DFT results

DFT (r2SCAN) run on InB3N4 (P-43m, #215), at 3 GPa finished: lattice parameter along the a axis = 3.998 Å, mass per unit volume = 5.283 g/cm³, mean nearest-neighbor separation = 1.705 Å, minimum distance from N to its nearest neighbors = 1.668 Å, maximum first-shell bond length around nitrogen = 1.668 Å, relative change in volume ΔV/V_0 = -1.045 %
AM05 run on Sr2ZnGa3Al4 (P-4m2, #115) finished: ΔE_f = -0.32 eV/atom
DFT-PBEsol run on WPt2Al (P4/mmm, #123) finished: volume per atom = 14.7 A^3/atom
DFT (r2SCAN) run on Ga2Al4N5As (Cm, #8) finished: average nearest-neighbor distance around Ga (CN = 4) = 2.053 Å
DFT-PBEsol run on KCu2NbS4 (Ama2, #40) finished: ΔE_f = -0.87 eV/atom
optB88-vdW run on Pt2Pd (Fmmm) finished: theoretical band gap = 0.00 eV
PET-OMat-S (machine-learned potential) run on Sc3Co2Ga (P4/mmm), -3.6% uniaxial strain along [001] (remark: without LO-TO splitting) finished: highest optical phonon frequency at Γ = 305 cm⁻¹
DFT (r2SCAN) run on Zr2AlC (R-3m, #166), same cell size and shape as Zr2GaC finished: electronic density of states near the Fermi level (within about 0.2 eV) = 0.314 states/eV per atom, mean Fermi speed = 5.450 10⁵ m/s, isotropically averaged Drude plasma energy = 4.089 eV, ab-plane unscreened plasma frequency = 4.696 eV, intraband plasma energy for polarisation parallel to the c axis = 2.461 eV, direction-averaged ρλ = 17.79 10⁻¹⁶ Ω m²
DFT (r2SCAN) run on Cd3SSe2 (Imm2) finished: lattice parameter along the a axis = 4.276 Å, lattice constant b = 12.84 Å, unit-cell parameter c = 6.042 Å, mass per unit volume = 5.280 g/cm³, mean nearest-neighbor separation = 2.583 Å
r2SCAN+D3(BJ) run on Na4SeS (P4/mmm), 1 + 1 superlattice (remark: doubtful: it includes the strain energy of another functional's geometry) finished: ΔE_f = -1.31 eV/atom
MACE-MPA-0 (machine-learned potential) run on ZrFeNiSi2 (I-4m2, #119) finished: lowest ω_opt(Γ) (< 0 if imaginary) = 123.2 cm⁻¹
DFT (LDA) run on hexagonal boron nitride, sheared by +1.2% between the [11-20] and [0001] axes finished: strain energy = 0.023 meV per atom, σ_shear = 0.073 GPa
HISS run on MnW3B8 (Fmmm, #69) (remark: not the ground state) finished: theoretical band gap = 0.00 eV
DFT-PBEsol run on BaSr3H4As4 (Imm2) finished: ΔE_f = -0.65 eV/atom
RS-DDH run on BiNbO4 (C2/c) finished: theoretical minimum direct energy gap = 3.943 eV; vs lab value: BiNbO4 (P-1): band gap = 3.36 eV (powder, diffuse reflectance)
OFR2 run on V2CO (R3m) finished: ΔE_f = -1.26 eV/atom